* NaCl-type YSe, at 1.5 GPa: PBEsol lattice constant a 5.660 Å, density 6.149 g/cm³, mean distance to the nearest neighbour 2.830 Å, shortest distance from Y to its first shell of neighbours 2.830 Å, longest distance from Y to its first shell of neighbours 2.830 Å, change in volume -1.649 %; vs observed: YSe (Fm-3m) at ambient pressure: a = 5.711 Å
* NbMoS2Se2 [P-6m2, hexagonal]: PBE+D3(BJ) lattice constant a 3.290 Å, lattice constant c 12.22 Å, density 5.958 g/cm³, mean distance to the nearest neighbour 2.496 Å, shortest distance from S to its first shell of neighbours 2.463 Å, longest distance from S to its first shell of neighbours 2.463 Å
* InGaSeTe [Fmmm]: PBE lattice constant a 6.633 Å, lattice constant b 11.74 Å, lattice constant c 11.97 Å, density 5.570 g/cm³, mean distance to the nearest neighbour 2.735 Å
* ZrSn4S10 [P-3m1, trigonal]: PBE+D3(BJ) lattice constant a 3.660 Å, lattice constant c 28.91 Å, density 4.390 g/cm³, mean distance to the nearest neighbour 2.577 Å, shortest distance from Zr to its first shell of neighbours 2.563 Å, longest distance from Zr to its first shell of neighbours 2.563 Å
* ZrTiN2 [P-6m2]: PBEsol lattice constant a 3.048 Å, lattice constant c 5.255 Å, density 6.562 g/cm³, mean distance to the nearest neighbour 2.176 Å, shortest distance from Ti to its first shell of neighbours 2.156 Å, longest distance from Ti to its first shell of neighbours 2.156 Å
* PtPdGeSi [Pmn2_1, orthorhombic], ε_[001] = -1%, uniaxial: PBE lattice constant a 3.628 Å, lattice constant b 5.756 Å, lattice constant c 6.094 Å, density 10.50 g/cm³, mean distance to the nearest neighbour 2.492 Å, shortest distance from Si to its first shell of neighbours 2.439 Å
* Co2Mn3FeO8 [R-3m, rhombohedral]: PBE+U lattice constant a 6.052 Å, lattice constant c 14.65 Å
* CsV3O8 [P2_1/m, monoclinic]: PBE+U lattice constant a 5.147 Å, lattice constant b 8.763 Å, lattice constant c 8.513 Å, β of the conventional cell 97.80 °
* ordered Zr0.5Ti0.5O2 [Cmmm, orthorhombic]: PBEsol lattice constant a 6.641 Å, lattice constant b 6.706 Å, lattice constant c 3.108 Å, density 4.873 g/cm³, mean distance to the nearest neighbour 1.986 Å; vs observed: Zr0.5Ti0.5O2 (orthorhombic, Pbcn): density = 5.15 g/cm³ (theoretical density from unit cell)
* Ti3CoB8 [P6/mmm, hexagonal]: PBE lattice constant a 3.041 Å, lattice constant c 12.33 Å
* Ti2NbMoN4 [P3m1], +0.5% uniaxial strain along [1-100]: PBE lattice constant a 2.908 Å, lattice constant c 11.18 Å, density 6.937 g/cm³, mean distance to the nearest neighbour 2.153 Å, shortest distance from Mo to its first shell of neighbours 2.150 Å, longest distance from Mo to its first shell of neighbours 2.166 Å
* ZrTiP2Cl2, atomically thin sheet: r2SCAN lattice constant a 3.602 Å, lattice constant b 6.237 Å, mean distance to the nearest neighbour 2.489 Å, height between the outermost atoms 3.015 Å